Computed values

Within DFT (PBEsol), a slab cut parallel to the (100) plane of LaPdGe2Si (roughly 11 angstroms thick, using the ordered phase's crystallographic axes, outermost lanthanum atoms replaced by praseodymium) is found to have a magnetic moment per atom of 0.18 μB/atom.

Zn substituting for In (site 2 of 2) in epsilon-InSe [P-6m2] (1 in 16) was studied in r2SCAN+D3(BJ), where its lattice parameter a equals 4.028 angstrom, its cell parameter along the c axis equals 16.48 angstrom, its mean distance between the dopant and its 4 nearest neighbours equals 2.512 angstrom and its ΔV/V (per-atom volumes) equals -2.083 %.

In experiments on bulk V2O5 (orthorhombic Pmmn), the optical gap is 2.08 eV (powder, 300 K, UV-vis diffuse reflectance). A sheet of V2O5 [P21/c] (1 layer) was studied in N12, where its calculated energy band gap equals 2.30 eV.

Mo substituting for Si (site 2 of 2) in kyanite (Al2SiO5) [P-1] (1 in 4) was studied in hybrid DFT (HSE06), where its lattice parameter a equals 5.599 angstrom, its lattice parameter b equals 7.248 angstrom, its cell parameter along the c axis equals 7.975 angstrom, its mean distance between the dopant and its 4 nearest neighbours equals 1.879 angstrom and its ΔV/V (per-atom volumes) equals 3.796 %.